| Crystal | Symmetry | Case | Functional | Result | expt. |
|---|---|---|---|---|---|
| F3HOSn | P2_1/m | - | hybrid DFT (HSE06) | calculated Eg^dir 3.62 eV | - |
| ordered GeTe0.5Se0.5 | P2_1/m | - | optB86b-vdW | E_form -0.1 eV/atom | - |
| Ga2LiSbSe2 | P6_3mc | - | hybrid DFT (HSE06) | calculated Eg^dir 2.00 eV | - |
| magnesium copper cadmium phosphide (Mg7Cu8CdP8) | P-4m2 | - | DFT (r2SCAN) | volume per atom 16 Å3/atom | - |
| magnesium beryllium nitride (MgBe6N4) | P-3m1 | - | DFT (r2SCAN) | mass density 2.68 g/cm3; energy above the lowest-energy combination of other phases 256 meV/atom; cohesive energy per atom 4.82 eV/atom | - |
| O3PoSr | P2_12_12_1 | (110) slab | DFT (r2SCAN) | surface energy γ 0.5 J/m^2 | - |
| orthorhombic monostrontium ruthenate | - | - | DFT (r2SCAN) | G-modulus 78 GPa; Young's modulus E 205 GPa | shear modulus 60.1 GPa (sound velocities), Young's modulus 161 GPa (sound velocities) |
| intermetallic NiIn3 | I4/mmm | - | DFT (r2SCAN) | magnetic moment 0.0 μB/atom | - |